InBP2(11-20) surface (space group P3m1, No. 156), 3.6 Å film
functional: PBE
VBM depth below vacuum: 5.26 eV

LiInO2 (space group I41/amd), neutral O vacancy, under +1.2% of biaxial strain in the (001) plane, 32-atom cell
functional: HSE06@PBE
computed largest energy gap near the Fermi level: 1.426 eV
computed E_gap (HOMO-LUMO): 1.426 eV
experiment: LiInO2 (I41/amd): optical gap 4.0 eV (from a Tauc plot, at an unstated temperature, by diffuse reflectance, on a powder)

rutile hafnia(100) surface, 12.0 Å film
functional: PBE0@PBE
computed direct band gap: 6.744 eV
experiment: bulk HfO2 (phase not stated): smallest direct gap 5.9 eV

AlGaP2 (space group P3m1), (11-20) surface, 7.8 Å film
functional: HSE06@PBE
EA: 3.51 eV

A15 GaNb3 (space group Pm-3n, No. 223), neutral H(i) defect, 32-atom cell, Nb-rich
functional: r2SCAN
E_f: -0.33 eV

Ti2NBr(11-20) surface (space group P-6m2, No. 187), 9.3 Å film
functional: PBE
mean distance to the closest neighbouring atom: 2.205 angstrom
slab thickness d between the centres of the outermost atoms: 9.519 angstrom
separation of the closest pair of atoms: 1.969 angstrom

PbCaO2 (space group Pmma)
functional: RPBE+D3
remark: doubtful: it includes the strain energy of another functional's geometry
ΔEf: -1.95 eV atom⁻¹

Bi2SSeTe (space group R3m, No. 160)
functional: PET-OMAD-S+D3(BJ) (machine-learned potential)
ΔEf: -0.33 eV atom⁻¹

orthorhombic platinum monogermanide
functional: PBE
mean atomic volume: 17.0 Å^3/atom
experiment: volume 16.08 Å³/atom (diffraction)

H4MgCdO4 (space group C2/m, No. 12)
functional: PET-MAD-S 1.6+D3(BJ) (machine-learned potential)
mean atomic volume: 8.8 Å^3/atom

titanium orthosilicate(100) surface (space group C2/m, No. 12), 4.4 Å film
functional: PBEsol
VBM depth below vacuum: 5.98 eV

TaWMo (space group Fmm2), (010) surface, 9.1 Å film
functional: PBE
electronic density of states near the Fermi level (within about 0.2 eV): 0.782 states/eV per atom

Mg2AgCuAs2 (space group P-4m2), (001) surface, 19.9 Å film
functional: vdW-DF2
electronic density of states near the Fermi level (within about 0.2 eV): 0.086 states/eV per atom

CuPt-type InGaAs2(11-20) surface, 6.2 Å film
functional: HSE06
computed direct band gap: 1.280 eV
experiment: Ga0.5In0.5As (alloy, F-43m): band gap 0.72 eV (polycrystal, 300 K, direct, n = 5e16 to 2.5e18 cm-3, photoconductivity)

Ag2InGaTe4 (space group I-4)
functional: LDA
Voigt–Reuss–Hill shear modulus: 16.78 GPa
isotropic Young's modulus in the Voigt–Reuss–Hill (VRH) scheme: 45.74 GPa
energy relative to the composition-weighted average of AgInTe2 and AgGaTe2 in their I-42d forms: 1.328 meV/atom
Hill-averaged Poisson ratio: 0.363
longitudinal sound speed in the polycrystalline material: 3.551 km/s
aggregate shear-wave velocity VS: 1.648 km/s

Co3Fe5 (space group Im-3m, No. 229), Ni(Co) defect, 1 in 12
functional: PBEsol
substitution energy E_sub: 0.32 eV